Simulation summary

[r2SCAN+U] Co2FeSnO6 [R3]: hole mass (in the ab plane) = 2.9 m_e, hole mass (along c) = 3.5 m_e
[r2SCAN+rVV10] monoclinic SmLa₂Na₃S₆ [C2/m, no. 12]: nearest neighbours (Sm–S) = 2.81 Å, nearest neighbours (La–S) = 2.88 Å, nearest neighbours (Na–S) = 2.93 Å
[r2SCAN+rVV10] trigonal Sr₂RaS₃ [P3̄m1, no. 164]: mean Bader charge (Ra) = 1.47 e, mean Bader charge (Sr) = 1.53 e, mean Bader charge (S) = -1.51 e
[hybrid DFT (HSE06)] tetragonal Na₅I₄Cl [I4/mmm, no. 139]: calculated band gap = 4.78 eV
[DFT (r2SCAN)] tetragonal AlRhMg₂ [P4mm, no. 99]: plasma frequency = 4.80 eV, rms Fermi velocity = 6.60 ×10⁵ m/s, resistivity times mean free path = 15.4 ×10⁻¹⁶ Ω m², lowest plasma frequency = 4.52 eV, highest plasma frequency = 5.31 eV, resistivity times mean free path along best axis = 12.6 ×10⁻¹⁶ Ω m²
[r2SCAN+rVV10] monoclinic Ba₅Sb₂ [C2/c, no. 15]: electron mass (at 2° from a) = 1.1 m_e, electron mass (at 2° from the normal to the ab plane) = 1.8 m_e, electron mass (along b) = 2.0 m_e
[r2SCAN+rVV10] orthorhombic BeRbP [Pnma, no. 62]: mean Bader basin volume (Rb) = 27.9 Å³, mean Bader basin volume (Be) = 2.7 Å³, mean Bader basin volume (P) = 42.0 Å³
[DFT (r2SCAN)] cubic Li₁₅Si₄ [I4̄3d, no. 220]: volume = 15.8 Å³ per atom [measured: volume = 16.06 Å³/atom (298 K, diffraction)]
[hybrid DFT (HSE06)] orthorhombic Al₄PbO₇ [Pmn2₁, no. 31]: calculated band gap = 5.06 eV
[DFT (r2SCAN)] orthorhombic Pt₅RhY₆ [Immm, no. 71]: colour CIELAB (L*) = 76, colour CIELAB (a*) = 3, colour CIELAB (b*) = 13, colour CIELAB (C*) = 14
[r2SCAN shifted to the HSE06 gap] monoclinic Cu₃SbP₄O₁₆ [Pm, no. 6]: refractive index at 589 nm (at 39° from a) = 1.63, refractive index at 589 nm (at 40° from b) = 2.08, refractive index at 589 nm (at 4° from c) = 2.20
[DFT (r2SCAN)] monoclinic GaAlP₂O₈ [C2, no. 5]: elastic constant (C11) = 40.7 GPa, elastic constant (C12) = 9.4 GPa, elastic constant (C13) = 1.1 GPa, elastic constant (C22) = 39.1 GPa, elastic constant (C23) = 0.8 GPa, elastic constant (C33) = 37.5 GPa